ordered PbSe0.375Te0.625 [Pmm2], neutral lead vacancy (V_Pb) (site 1 of 6), 32-atom simulation cell
functional: r2SCAN
calculated maximum gap around the Fermi energy: 1.031 eV
calculated E_LUMO − E_HOMO: 0.000 eV

palmierite-type Sr3V2O8, molybdenum replacing vanadium (Mo_V), 1 out of 4
functional: PBEsol
calculated maximum gap around the Fermi energy: 3.496 eV
calculated E_LUMO − E_HOMO: 0.000 eV
experiment: undoped Sr3V2O8 (rhombohedral, R-3m): optical gap 3.85 eV (fundamental absorption boundary, optical absorption)

Ca2VO3 [Immm]
functional: DD-r²SCANH
calculated maximum gap around the Fermi energy: 3.795 eV
calculated E_LUMO − E_HOMO: 3.795 eV
largest single-site spin moment (m_max): 2.420 Bohr magnetons

AgHg2AlTe4 [I-42m]
functional: r²SCAN+D3(BJ)
calculated maximum gap around the Fermi energy: 0.568 eV
calculated E_LUMO − E_HOMO: 0.568 eV

Y2ScAlN4 [I-4], O substituting for N, 25% O
functional: r2SCAN
calculated maximum gap around the Fermi energy: 1.297 eV
calculated E_LUMO − E_HOMO: 0.000 eV

LaLuTa2O8 [P2]
functional: PBEsol
calculated maximum gap around the Fermi energy: 3.915 eV
calculated E_LUMO − E_HOMO: 3.915 eV

CsCl2 [I4/mmm]
functional: B1WC
calculated maximum gap around the Fermi energy: 4.128 eV
calculated E_LUMO − E_HOMO: 4.128 eV

scheelite-type CaSeO4, neutral selenium vacancy (V_Se), 24-atom simulation cell
functional: MS2
remark: doubtful
calculated maximum gap around the Fermi energy: 1.241 eV

Ag2In2SiSe6 [Cc], neutral selenium vacancy (V_Se) (site 3 of 6), 44-atom simulation cell
functional: HSE06
calculated maximum gap around the Fermi energy: 1.658 eV
calculated E_LUMO − E_HOMO: 1.658 eV
experiment: undoped Ag2In2SiSe6 (Cc): band gap 1.68 eV (300 K, optical absorption edge)

elpasolite Cs2NaYCl6, neutral cesium vacancy (V_Cs), 30-atom simulation cell
functional: HISS
calculated maximum gap around the Fermi energy: 7.074 eV
calculated E_LUMO − E_HOMO: 0.000 eV
largest single-site spin moment (m_max): 0.090 Bohr magnetons

ZnGeO3 [Pnma], tin replacing zinc (Sn_Zn), 1 out of 8
functional: v2-sregTM
calculated maximum gap around the Fermi energy: 1.582 eV
calculated E_LUMO − E_HOMO: 0.429 eV

SrPdPt2O6 [Cmmm], copper replacing palladium (Cu_Pd), 1 out of 4
functional: HSE06
calculated maximum gap around the Fermi energy: 1.580 eV
calculated E_LUMO − E_HOMO: 1.580 eV
total magnetization of the cell: 1 Bohr magnetons
largest single-site spin moment (m_max): 0.687 Bohr magnetons